Q: What does PET-OMat-S+D3(BJ) (machine-learned potential) give for a Cd-for-Al substitution in cubic AlGa3P4 [P-43m] (1 out of 4)?
A: The substitution energy is 1.69 eV.

Q: What does PBE give for the (001) surface of Ni [Fm-3m] (3.5 Å film)?
A: The WF is 5.01 eV.
Measurements on the (001) surface of Ni (Fm-3m) find a work function of 5.22 eV ((001) face).

Task: estimate the PET-OMAD-S (machine-learned potential) result for monoclinic Ga3Al3Sb2P4 [Cm].
Answer: bulk modulus 69 GPa

Q: What does r2SCAN+D4 give for a sheet of rhombohedral Bi2Te3 [R-3m] (1 monolayer)?
A: The calculated band gap is 1.37 eV.
In the lab, Bi2Te3 (rhombohedral tetradymite, R-3m) shows a band gap of 0.14 eV (film, 10 layers, 300 K, ARPES).

Task: estimate the PBE result for the (110) facet of rock salt ZrC [Fm-3m] (6.7 Å thick layer).
Answer: calculated band gap 0.00 eV

Task: estimate the r2SCAN result for a (001) film of Fe (slab thickness of about 14 Å).
Answer: magnetization M 2.68 μB per atom

Task: estimate the MACE-MPA-0 (machine-learned potential) result for monoclinic Hf2MoWO10 [Pm].
Answer: Debye temperature (elastic) 196.7 K

Task: estimate the r2SCAN+D3(BJ) result for Sb substituting for Se (site 1 of 2) in KNaLi2Se2 [P4mm] (1 in 8).
Answer: net μ_spin per cell 1 μ_B and highest spin magnetic moment among all atomic sites 0.271 μ_B

Task: estimate the PBE result for hexagonal ZrGe [P63/mmc].
Answer: N(E) within ~0.2 eV of E_F 0.364 states/eV per atom and mean Fermi velocity ⟨v_F⟩ 3.937 10⁵ m/s

Q: What does mBJ give for monoclinic Mg2Zn2SiGeS8 [C2/m]?
A: The effective mass of electrons is 0.46 mₑ.

Task: estimate the revPBE result for the (001) facet of A15 Ta (8.5 Å thick layer).
Answer: WF 3.63 eV
When Ta (Im-3m) is measured, the work function is 4.15 eV (single crystal, (001) face).

Q: What does PBEsol give for the (001) facet of orthorhombic VW2Si6 [Immm] (14.3 Å thick layer)?
A: The WF is 4.91 eV.

Task: estimate the PET-MAD-S 1.6+D3(BJ) (machine-learned potential) result for B1 NaCl.
Answer: V/N 21.4 A^3/atom
Experiment gives it a volume of 22.43 Å³/atom (298 K, diffraction).

Q: What does HSE06@PBE give for the (001) facet of monoclinic KSbSe2 [P2/c] (18.8 Å thick layer)?
A: The calculated band gap is 1.70 eV.

Task: estimate the PBE result for the (0001) facet of rhombohedral Rh2S3 [R-3c] (10.6 Å thick layer).
Answer: surface energy γ 0.98 J m⁻²

Q: What does PBE give for the (100) surface of LuRu2Si2 [I4/mmm] (4.2 Å film)?
A: The WF is 4.43 eV.

Task: estimate the LDA result for the (11-20) facet of N-phase NaNbO3 (5.5 Å thick layer).
Answer: ionization potential 5.96 eV

Task: estimate the rev-vdW-DF2 result for monoclinic Mo2S3Se [Cm].
Answer: average spacing between adjacent layers 6.242 Å

Task: estimate the PBE result for TaV5N6 [P-62m].
Answer: N(E) within ~0.4 eV of E_F 0.366 states/eV per atom

Q: What does LDA give for the (10-10) surface of Sc2VN3 [P-3m1] (10.5 Å film)?
A: The calculated band gap is 0.00 eV.

Task: estimate the r2SCAN result for the (110) surface of Ti2RuCu [P4/mmm] (8.6 Å film).
Answer: nearest-neighbor distance averaged over all atoms 2.570 Å, film thickness t from the outermost nuclear positions 6.687 Å and shortest interatomic distance 2.520 Å

Task: estimate the PBE result for a neutral Al self-interstitial in trigonal Ga2AlAs2Sb [P3m1] (24-site supercell, all Δμ = 0 relative to the elemental phases) (remark: doubtful).
Answer: E_f 1.97 eV

Task: estimate the PBEsol result for trigonal Cd3Zn3Se2Te4 [P3m1].
Answer: lattice parameter along the a axis 4.325 Å and c 21.47 Å

Task: estimate the PBEsol result for monoclinic InGaAl2O6 [Cm].
Answer: Al–neighbour distance averaged over the 4 closest atoms 1.860 Å